First-principles data

compound & symmetry & system & method & remark & result & observed \\
\hline
In$_3$AlGa$_2$P$_3$As$_3$ & P31m, no. 157 & -0.5% biaxial strain in the (0001) plane & PBE & - & cell parameter a 7.091 Å; c 13.69 Å; calculated density 4.617 g cm⁻³; average nearest-neighbor distance ⟨d$_{NN}$⟩ 2.500 Å; minimum distance from P to its nearest neighbors 2.462 Å; longest P bond length in the first coordination shell 2.584 Å & - \\
lithium zinc nitride LiZnN & F$\bar{4}$3m, no. 216 & - & PBEsol & without LO-TO splitting & ω$_{max}$(Γ) 483 cm-1 & - \\
zinc platinum fluoride ZnPtF$_6$ & R$\bar{3}$, no. 148 & -0.5% uniaxial strain along [11-20] & WC & doubtful & directional harmonic mean hole mass ⟨1/m$_h$*⟩⁻¹ 3.314 mₑ & - \\
Zr$_2$TiSiO$_8$ & I$\bar{4}$m2, no. 119 & +1% biaxial strain in the (001) plane & PBEsol & - & calculated lowest direct bandgap 3.493 eV & - \\
sodium lithium niobium oxide NaLiNb$_2$O$_6$ & R3, no. 146 & +0.75% shear strain between [0001] and [1-100] & HSE06@PBE & - & calculated lowest direct bandgap 5.128 eV & - \\
gallium aluminum nitride Ga$_3$AlN$_4$ & P3m1, no. 156 & +1% biaxial strain in the (0001) plane & PBEsol & - & directional harmonic mean hole mass ⟨1/m$_h$*⟩⁻¹ 0.488 mₑ & - \\
Ag2FBr & Amm2 & at 8 GPa & PET-MAD-S 1.6 (machine-learned potential) & - & average volume per atom 16.7 Å^3/atom & - \\
molybdenum tin sulfide MoSn$_2$S$_6$ & C2/m, no. 12 & -1.2% biaxial strain in the (001) plane & LDA & doubtful: the run may have ended in a false, metastable or unconverged electronic or spin state & net magnetization 0.05 μB per atom & - \\
tetragonal AgInSe$_2$ & - & - & PBE & - & c$_{44}$ 19.68 GPa; Poisson's ratio (Hill) 0.358; longitudinal sound velocity v$_l$ (polycrystalline) 3.406 km/s; S-wave velocity of the polycrystalline material 1.600 km/s; Debye temperature derived from elastic moduli 174.6 K & longitudinal speed of sound 3.296 km/s (tetragonal chalcopyrite, ceramic, ultrasonic resonance interference), transverse speed of sound 1.51 km/s (by ultrasonic resonance interference, on a polycrystal), Debye temperature 138 K (chalcopyrite, single crystal) \\
Al$_2$AsSb & R3m, no. 160 & - & LAK & - & calculated energy band gap 1.09 eV & - \\
SnGe & Imm2 & -1% biaxial strain in the (010) plane & PET-OMAD-S (machine-learned potential) & - & strain energy E$_s$ 1.590 meV per atom; mean in-plane stress σ$_∥$ (positive = tensile) -0.886 GPa & - \\
hexagonal NiSe & P6$_3$/mmc, no. 194 & - & PBEsol & - & average volume per atom 14.7 Å^3/atom & volume 15.51 Å³/atom (diffraction) \\
Ga$_3$Al$_2$Sb$_3$As$_2$ & R3m, no. 160 & - & MACE-MPA-0 (machine-learned potential) & without LO-TO splitting & ω$_{max}$(Γ) 318 cm-1 & - \\
quaternary Heusler MnCoNiSn & F$\bar{4}$3m, no. 216 & - & PBE & - & net magnetization 1.26 μB per atom & saturation moment per atom 1.2 μB (5 K, magnetisation isotherm to 50 kOe) \\
In$_4$P$_2$AsSb & Pmm2, no. 25 & +2.25% uniaxial strain along [010] & PBE & - & strain energy E$_s$ 2.827 meV per atom; uniaxial tensile stress (negative in compression) 1.428 GPa & - \\
ZrTa2TiSi4 & Pmm2 & - & PBEsol & - & D(E) averaged from about 0.2 eV below to about 0.2 eV above E$_F$ 0.538 states/eV per atom & - \\